Simulation summary

(H3O)Cl3·H2O in Pc, monoclinic / DFT (r2SCAN) / volume: 15.0 Å³/atom
Ta6TeSe2 in C2/m, monoclinic / r²SCAN+rVV10 / volume: 20.1 Å³/atom
Fr2KYCl6 in Fm-3m, cubic / hybrid DFT (HSE06) / volume: 36.3 Å³/atom
barium disulfide in P6_3/mmc, hexagonal / HSE06+D3 / volume: 32.7 Å³/atom [expt.: BaS2 (C2/c): volume 29.04 Å³/atom (diffraction)]